Calculated properties

At the r²SCAN level, I_Te (next to 2 Pd and 1 Pt) in PtPdTe2Se2 (Pm, No. 6) (1 in 8) shows a lattice constant a of 5.179 Å, a b of 3.901 Å, a unit-cell edge length c of 6.932 Å and a volume change per atom of 1.534 %.

According to PBEsol, the (010) surface of InGa3P2As2 (Cm) (8.0 Å film) has an avg. NN distance rNN of 2.386 Å, a geometric slab thickness excluding atomic radii of 6.599 Å and a smallest interatomic separation of 2.323 Å.

At the PBEsol level, the marcasite CrSb2 (001) surface (4.7 Å film) (remark: not the ground state) shows an electronic density of states near the Fermi level (within about 0.2 eV) of 0.507 states/eV per atom, a spin polarization P close to the Fermi level of 47.30 % and a largest on-site spin moment of 3.448 Bohr magnetons.

At the r²SCAN level, the NbTaC (11-20) surface (P3m1, No. 156) (7.8 Å film) shows a computed band gap of 0.00 eV.

At the rev-vdW-DF2 level, neutral Ge_Sn (next to 4 Ge) in ordered Sn0.25Si0.25Ge0.5 (P3m1, No. 156) (32-atom cell, from the pure elements) (remark: doubtful: it includes the strain energy of another functional's geometry) shows a defect formation energy of -0.27 eV.

At the RPBE level, the delta-ZnCl2 (100) surface (6.4 Å film) shows a valence band maximum below the vacuum level of 7.30 eV.

At the LAK level, neutral V_Ge (next to 2 Ge and 2 Si) in Ge7Si5 (P1, No. 1) (36-atom cell) shows a computed max. energy gap near EF of 0.440 eV and a computed gap between the highest occupied and lowest unoccupied levels of 0.000 eV.

At the PBEsol level, the Ga3As2Sb (100) surface (I-4m2, No. 119) (4.1 Å film) shows a valence band maximum below the vacuum level of 4.90 eV.

According to HSE06@PBE, the (100) surface of rutile GeO2 (P42/mnm) (8.9 Å film) has a computed direct band gap of 3.946 eV. Measurements on bulk GeO2 (rutile, P42/mnm) find a band gap of 4.6 eV.

According to PBEsol, ordered Ta0.5Nb0.5Se4 (P422, No. 89) (remark: doubtful: it includes the strain energy of another functional's geometry) has an enthalpy of mixing ΔH_mix from the P4/mcc end members TaSe4 and NbSe4 of -0.743 meV/atom.

At the PBE level, Ga_Hg in HgAlInS2Se2 (C2, No. 5) (1 in 5) shows a substitutional energy of 0.02 eV.

According to PBEsol, the Ga5AlN6 (10-10) surface (P31m, No. 157) (14.3 Å film) has an electron affinity χ of 3.89 eV.

According to PBEsol, Al_Ge in a sheet of GeSe (25% Al) (remark: doubtful) has a cell spin magnetic moment of 0.250 Bohr magnetons and a largest on-site spin moment of 0.057 Bohr magnetons.

According to PBE, Cd3HgSTe3 (R3m) has a computed band gap of 0.34 eV.

At the PBE level, ordered WGe0.5Si1.5 (Amm2, No. 38) shows a lattice constant a of 4.607 Å, a b of 4.611 Å, a unit-cell edge length c of 7.971 Å, a density ρ of 10.29 g cm⁻³, an avg. NN distance rNN of 2.627 Å and a smallest interatomic separation of 2.605 Å.

According to PBE, the (0001) surface of hexagonal Gd2O3 (P-3m1) (17.9 Å film) has an electron affinity χ of 2.91 eV. Experiment gives Gd2O3 (Ia-3) an electron affinity of 2.5 eV.

According to PBEsol, InGaNSb (R3m, No. 160) has an electronic density of states near the Fermi level (within about 0.2 eV) of 0.214 states/eV per atom.

According to MACE-MPA-0 (machine-learned potential), Sb_Zn in ordered Mg0.25Cd0.5Zn0.25S (P3m1, No. 156) (1 in 4) has a substitutional energy of 2.21 eV.

At the PET-OMat-S (machine-learned potential) level, neutral Sn_Bi in SnBiSbTe4 (R3m, No. 160) (28-atom cell, from the pure elements) (remark: doubtful: it includes the strain energy of another functional's geometry) shows a defect formation energy of -0.14 eV.

At the PBE level, In2GaPAs2 (Imm2, No. 44) shows an average bond length from In to its 4 closest atoms of 2.639 Å.

According to PBEsol, the (100) surface of orthorhombic ZnGeN2 (Pna21) (13.6 Å film) has an avg. NN distance rNN of 1.861 Å, a geometric slab thickness excluding atomic radii of 12.07 Å and a smallest interatomic separation of 1.755 Å.

At the r2SCAN+D3(BJ) level, the NaSnN (11-20) surface (P63mc, No. 186) (6.6 Å film) shows an electron affinity χ of 2.59 eV.

According to PBE, a vanadium-on-tungsten substitution (site 1 of 2) in ordered Mg0.5Zn0.5WO4 (P2, No. 3) (1 in 8) has a lattice constant a of 4.722 Å, a b of 5.783 Å, a unit-cell edge length c of 4.954 Å, an average nearest-neighbor distance at the 6-coordinate dopant site of 1.943 Å and a volume change per atom of -0.641 %.

At the PET-OMat-S (machine-learned potential) level, neutral V_C (site 8 of 8) in TiSiC2 (P3m1, No. 156) (48-atom cell, from the pure elements) shows a defect formation energy of 0.82 eV.

According to PBE, SiO2 (P6322, No. 182) has a volume per atom of 16.3 Å³ per atom. Experimentally, SiO2 (P3221) has a volume of 12.55 Å³/atom (diffraction).

According to PBE+D3(BJ), ScNbS2Se2 (Pm, No. 6) has a volume per atom of 21.1 Å³ per atom.

According to PBEsol+D3(BJ), As_Te in trigonal Te (1 in 27) (remark: doubtful: it includes the strain energy of another functional's geometry) has a substitutional energy of 0.01 eV.

According to r²SCAN, the AuCu (11-20) surface (P-6m2, No. 187) (7.1 Å film) has a surface energy per unit area of 1.15 J m⁻².

At the MACE-MPA-0+D3(BJ) (machine-learned potential) level, ordered Sb2S1.5Te1.5 (Cm, No. 8) (remark: without LO-TO splitting) shows a maximum zone-center phonon frequency (no LO-TO splitting) of 234 cm-1.

At the PBE level, the hexagonal ZnTe (11-20) surface (P63mc, No. 186) (10.9 Å film) shows an avg. NN distance rNN of 2.625 Å, a geometric slab thickness excluding atomic radii of 9.034 Å and a smallest interatomic separation of 2.588 Å.

According to HSE06@PBE, P_N (site 1 of 6) in Ga2AlN3 (P3m1, No. 156) (1 in 24) has a computed max. energy gap near EF of 2.808 eV and a computed gap between the highest occupied and lowest unoccupied levels of 2.808 eV. In the lab, Ga2AlN3 (alloy, P63mc) shows a band gap of 4.09 eV (film, photoluminescence peak).

At the PBEsol level, the CSi3 (11-20) surface (R3m, No. 160) (5.0 Å film) shows an E_vac − EF of 5.09 eV.